Calculated properties

Within GGA-PBE, Pr₂V₆AsP₄ in #139 is found to have a formation energy of -0.76 eV per atom.
ordered NiGe₀.₂₅Si₀.₇₅ in #146 was studied in SevenNet-0 (machine-learned potential), where its bulk modulus equals 173 GPa.
Within LAK, CuSbF₄ in #65 (under an applied pressure of 12 GPa) (remark: doubtful) is found to have a density of states within about 0.2 eV of the Fermi level of 0.437 states/eV per atom.
Within GGA-PBE, B₂NP in #160 ((0001) in-plane biaxial strain of +1%) is found to have an energy relative to the unstrained cell of 2.633 meV/atom and a mean in-plane stress, positive in tension of 4.867 GPa.
cubic perovskite caesium lead bromide ([110] axis strained uniaxially by -2.4%) was studied in rSCAN, where its mean electron effective mass equals 0.24 electron masses.
Within GGA-PBEsol, Li4NH in I41/a (+2% biaxial strain in the (100) plane) is found to have a static dielectric constant of 11.8.
Within GGA-PBE, B4 zinc monoxide ([0001] axis strained uniaxially by +1%) (remark: doubtful) is found to have a mean electronic relative permittivity of 5.721. Experimentally, unstrained ZnO (P63mc) has an electronic permittivity of 3.7 (optical frequencies).
Within DFT-LDA, SrPbHfTiO6 in Pmmm (-3% biaxial strain in the (001) plane) is found to have a mean electron effective mass of 0.69 electron masses.
Within GGA-PBE, InAl₂Sb₃ in #156 ([11̄00] axis strained uniaxially by +1%) is found to have a mean transverse strain of -0.245 %.
Within GGA-PBE, NdGdV₂O₆ in #123 is found to have a density of states within about 0.2 eV of the Fermi level of 1.340 states/eV per atom and a largest spin moment on one atom of 6.710 μB.
A sheet of AgGaSSe was studied in PBE+D4 (remark: doubtful), where its work function equals 5.84 eV.
columbium carbide in #194 was studied in PET-OMat-S (machine-learned potential), where its volume equals 13.4 Å³ per atom. Measurements on NbC (Fm-3m) find a volume of 11.16 Å³/atom (diffraction).
Ir2GeSi in P21 was studied in GGA-PBE, where its volume equals 14.2 Å³ per atom.
ordered Sr₀.₅Ca₀.₅F₂ in #129 was studied in GGA-PBE, where its calculated smallest direct gap equals 7.122 eV.
AuAlAsI in #160 was studied in GGA-PBE (remark: without LO-TO splitting), where its highest zone-center phonon frequency equals 348 cm⁻¹.
NbWSe₂Te₂ in #156 ((0001) in-plane biaxial strain of +1.5%) was studied in rev-vdW-DF2, where its lattice constant a equals 3.536 Å, its lattice constant c equals 13.42 Å, its density equals 7.884 g/cm³, its mean distance to the nearest neighbour equals 2.653 Å, its shortest distance from W to its first shell of neighbours equals 2.584 Å and its longest distance from W to its first shell of neighbours equals 2.748 Å.
CaHf₂O₅ in #63 ((001) in-plane biaxial strain of +0.75%) was studied in DFT-LDA, where its volume equals 14.0 Å³ per atom.
vacancy-ordered double perovskite cesium hexachloroplatinate(IV) in #225 (uniaxial [111] strain of +1%, laterally clamped) was studied in GGA-PBEsol, where its lowest optical phonon at the zone centre (negative if imaginary) equals 47.43 cm⁻¹, its mean electronic relative permittivity equals 3.212 and its long-wavelength refractive index (mean over directions) equals 1.792. In experiments on Cs2PtCl6 (Fm-3m), the refractive index is 1.757 (on a powder).
B2 RuGa was studied in GGA-PBEsol, where its volume equals 13.4 Å³ per atom. As measured, it has a volume of 13.64 Å³/atom (diffraction).
BVO₄ in #65 was studied in GGA-PBE (remark: doubtful: it includes the strain energy of another functional's geometry), where its formation energy equals -1.66 eV per atom.
Within HSE06@PBE, InBAlAs3 in Cm is found to have a calculated smallest direct gap of 1.176 eV.
Within GW (G0W0@PBEsol), titanium(IV) oxide (anatase) ((001) in-plane biaxial strain of +2.4%) is found to have a calculated band gap of 3.37 eV. Measurements on unstrained TiO2 (anatase, I41/amd) find a band gap of 3.2 eV (bulk value).
Within vdW-DF2, CdHgBe3Se5 in Imm2 is found to have a mean electron effective mass of 0.15 electron masses.
zincblende Si₀.₅Ge₀.₅ in #216 was studied in r2SCAN meta-GGA, where its static dielectric constant equals 13.0.
Within SevenNet-0 (machine-learned potential), InAu₃O₂ in #51 is found to have a volume of 18.1 Å³ per atom.
ordered Hf₀.₂₅Ti₀.₇₅O₂ in #21 ([100] axis strained uniaxially by +0.75%) was studied in GFN1-xTB (tight binding) (remark: doubtful), where its hole mass (harmonic mean over directions) equals 3.728 m_e.
CoPd in #156 was studied in MEAM (force field), where its volume equals 13.1 Å³ per atom.
ScInO₃ in #161 ((0001) biaxial strain, ε_∥ = -4.5%, ε_⊥ = 0) was studied in GGA-PBE, where its lowest optical phonon at the zone centre (negative if imaginary) equals 145.0 cm⁻¹.
Within r2SCAN meta-GGA, stannite copper zinc tin selenide is found to have a lowest optical phonon at the zone centre (negative if imaginary) of 59.15 cm⁻¹.
rubidium fluorosulfite in #11 ((001) biaxial strain, ε_∥ = +2%, ε_⊥ = 0) was studied in mBJ (remark: doubtful), where its hole mass (harmonic mean over directions) equals 7.274 m_e.
AgLi2F3 in Immm (at 4.5 GPa) was studied in PET-OMat-S (machine-learned potential), where its volume equals 10.6 Å³ per atom.
Ag₃Cu₃AlSn in #6 ((001) in-plane biaxial strain of +1.2%) was studied in GGA-PBE, where its volume equals 16.2 Å³ per atom.